Computed values

| Crystal | Space group | System | Theory | Remark | Result | experiment |
|---|---|---|---|---|---|---|
| MoSi2C3 | P3m1 | - | HSEsol | - | electronic density of states near the Fermi level (within about 0.2 eV) 0.169 states/eV per atom | - |
| Ge5SSeTe3 | Cm | (001) biaxial strain, ε = -1% | HSE06 hybrid DFT | - | strain component in the direction normal to (001) 0.820 % | - |
| Sr4SSe3 | R-3m | - | r²SCAN+D3(BJ) | - | ΔHf -2.45 eV atom⁻¹ | - |
| ZrHf5O3 | P31m | - | r2SCAN meta-GGA | - | electronic density of states near the Fermi level (within about 0.2 eV) 0.229 states/eV per atom | - |
| LiIBr2 | P63/mmc | - | DFT (PBEsol) | doubtful | direction-averaged optical dielectric constant 5.120; zero-frequency electronic refractive index (directional average) 2.263 | - |
| Cu4YLa | F-43m | - | DFT (PBEsol) | - | electronic density of states near the Fermi level (within about 0.2 eV) 1.036 states/eV per atom; VRH shear modulus G 25.99 GPa; isotropic Young's modulus in the Voigt–Reuss–Hill (VRH) scheme 71.06 GPa; stiffness matrix element C11 132.2 GPa; stiffness matrix element C12 67.33 GPa; stiffness matrix element C44 22.41 GPa | - |
| Al2PAs | C2/m | - | TM | doubtful | electron band mass 0.21 m_0 | - |
| Al9NbTaMo | Fmm2 | - | DFT (PBEsol) | - | electronic density of states near the Fermi level (within about 0.4 eV) 0.331 states/eV per atom; VRH shear modulus G 99.62 GPa; isotropic Young's modulus in the Voigt–Reuss–Hill (VRH) scheme 241.4 GPa; Poisson's ratio from the Hill-averaged bulk and shear moduli 0.212; longitudinal wave speed cL in a polycrystal 7.022 km/s; isotropic aggregate VS 4.247 km/s | - |
| Cu2Mo | I4/mmm | - | optB88-vdW | without LO-TO splitting | highest Γ-point phonon frequency 219 cm^-1 | - |
| Na2CsBN2 | I4/mmm | - | WC | - | ΔHf -0.53 eV atom⁻¹ | - |
| TiHf3O8 | P-43m | - | DFT (PBEsol) | - | atomic volume 10.5 Å³/atom | - |
| titanium arsenide (TiAs) | P-6m2 | (0001) biaxial strain, ε = -3% | r2SCAN meta-GGA | without LO-TO splitting | highest Γ-point phonon frequency 274 cm^-1 | - |
| Ga2CuTi | P4/mmm | - | PET-OMAD-S (machine-learned potential) | - | ΔHf -0.41 eV atom⁻¹ | - |
| BiRb2SbO4 | C2 | uniaxially strained by +3% along [100] | r²SCAN+SOC | - | computed minimum direct band gap 2.227 eV | - |
| V4SiC2P | P-6m2 | - | PET-OMAD-S (machine-learned potential) | - | ΔHf -0.72 eV atom⁻¹ | - |
| AlTaO4 | P2/c | - | DD-RSH-CAM | - | computed band-gap energy 6.55 eV | - |
| Ir3VY2 | R-3m | - | HSE12s | - | atomic volume 17.5 Å³/atom | - |
| GaPd3Mg2 | P-3m1 | - | PET-OMAD-S (machine-learned potential) | - | ΔHf -0.71 eV atom⁻¹ | - |
| Zn3CdS2Se2 | Pm | - | PET-MAD-S 1.6 (machine-learned potential) | - | ΔHf -0.90 eV atom⁻¹ | - |
| Fe2Sr3O5 | Immm | under 4 GPa pressure | HSE06 hybrid DFT | doubtful | computed band-gap energy 1.00 eV | - |
| AlGa3N3P | P3m1 | - | DFT (PBEsol) | - | Debye characteristic temperature from elastic data 531.3 K | - |
| Cu3Rh2 | I4/mmm | under 8 GPa pressure | TASK | doubtful | magnetic moment per atom 0.32 μ_B/atom | - |
| HgBeSi2P4 | I-4 | - | mBJ | - | orientationally averaged effective hole mass (harmonic average) 0.351 m_0 | - |
| TiAl | Pmma | - | TPSS | - | computed band-gap energy 0.00 eV | TiAl (P4/mmm): band gap = 0 eV (metallic, no gap) |
| Ru4MoSc3 | P4/mmm | - | SevenNet-0 (machine-learned potential) | - | ΔHf -0.48 eV atom⁻¹ | - |
| InZnV4N2 | P-6m2 | - | SevenNet-0 (machine-learned potential) | - | bulk modulus B0 124 GPa | - |
| Co2MnLa | R-3m | - | DFT (PBEsol) | - | stiffness matrix element C12 62.09 GPa; stiffness matrix element C13 60.08 GPa; stiffness matrix element C33 143.2 GPa; stiffness matrix element C44 17.40 GPa; largest atomic spin magnetic moment 2.053 Bohr magnetons; Poisson's ratio from the Hill-averaged bulk and shear moduli 0.335 | - |
| ZrNa2As2 | P-3m1 | - | PET-OMat-S (machine-learned potential) | - | VRH shear modulus G 21.80 GPa; isotropic Young's modulus in the Voigt–Reuss–Hill (VRH) scheme 52.92 GPa; stiffness matrix element C11 78.03 GPa; stiffness matrix element C12 27.81 GPa; stiffness matrix element C13 21.31 GPa; stiffness matrix element C33 26.50 GPa | - |
| ZnRhPtTi | I-4m2 | - | DFT (PBEsol) | - | lowest zone-center optical phonon frequency (negative if imaginary) 131.2 cm^-1; phonon-limited in-plane resistivity ρab at 300 K 30.62 μΩ-cm; phonon contribution to the c-axis resistivity at 300 K 4.410 μΩ-cm; electron-phonon coupling strength λ 0.207; 300 K electron mean free path 12.74 nm | - |
| YAgAs | P63/mmc | on the lattice of YPdAs | HSE06 hybrid DFT | - | computed band-gap energy 0.00 eV | - |
| VTiGe | I4/mmm | - | DFT (PBEsol) | without LO-TO splitting | highest Γ-point phonon frequency 326 cm^-1 | - |
| Pt | Fm-3m | +3% uniaxial strain along [111] | r2SCAN meta-GGA | - | a-axis lattice constant 3.952 angstrom; ρ 21.01 g/cm3; average nearest-neighbor distance 2.756 angstrom; shortest center-to-vertex distance in the Pt coordination polyhedron 2.756 angstrom; longest Pt bond length in the first coordination shell 2.832 angstrom; mean transverse strain ε_trans -1.067 % | unstrained Pt (Fm-3m): a = 3.924 Å (291 K, X-ray diffraction); unstrained Pt (cubic, Fm-3m): density = 21450 kg/m³ (293 K) |